Calculated properties

trigonal ScAlP2 in No. 156, under 4 GPa pressure by HSEsol → calculated band gap Eg 2.40 eV
wurtzite GaN in No. 186, under biaxial strain of +1.5% in the (11-20) plane by MACE-MPA-0+D3(BJ) (machine-learned potential) (remark: without LO-TO splitting) → highest-frequency Γ mode without LO–TO splitting 648 1/cm [lab value: unstrained GaN (P63mc): highest zone-centre phonon 692 cm⁻¹ (300 K, inelastic x-ray scattering)]
cubic AuSn3 in No. 221 by PET-MAD-S 1.6 (machine-learned potential) → formation enthalpy 0.19 eV per atom
antifluorite Mg2Pb, under biaxial strain of -0.75% in the (001) plane by DFT (PBEsol) → calculated band gap Eg 0.00 eV
rhombohedral ordered GaP0.6As0.4 in No. 160 by revPBE+D3(BJ) (remark: doubtful: it includes the strain energy of another functional's geometry) → formation enthalpy -0.32 eV per atom
trigonal Hf4Mo2BN in No. 164 by PET-OMat-S (machine-learned potential) → volume 16.1 Å³/atom
trigonal InAuB2C2 in No. 164 by DFT (PBE) → density of states N(E) averaged over approximately EF ± 0.2 eV 0.361 states/eV per atom
monoclinic Ta3VO10 in No. 6, under biaxial strain of -3% in the (001) plane by DFT (PBEsol) → effective mass of electrons 3.19 m₀
monoclinic ordered CaBr1.5Cl0.5 in No. 6, under uniaxial strain of +2.4% in the [001] direction, other dimensions fixed by DFT (r2SCAN) → nearest-neighbor distance averaged over all atoms 2.842 Å, shortest center-to-vertex distance in the Cl coordination polyhedron 2.774 Å, distance from Cl to its farthest first-shell neighbor 2.791 Å
tetragonal La2FeAlO6 in No. 123 by MACE-MPA-0 (machine-learned potential) → lowest Γ-point phonon frequency excluding acoustic modes (imaginary reported as negative) 47.81 1/cm
Cd2SeTe in P3m1, -1.5% biaxial strain in the (0001) plane by DFT (r2SCAN) → volume 31.5 Å³/atom
monoclinic ZrNb3Si4 in No. 6, under 2 GPa pressure by DFT (r2SCAN) → volume 15.7 Å³/atom